Calculated properties

We ran DFT-PBE on cubic EuTiO3 (Pm-3m, #221) (+2% uniaxial strain along [110], other dimensions held) and found that its magnetization M is 1.37 μ_B/atom. Experiment gives unstrained EuTiO3 (perovskite, slightly tetragonal at low temperature, I4/mcm) a saturation moment per atom of 1.346 μB (powder, SQUID magnetometry).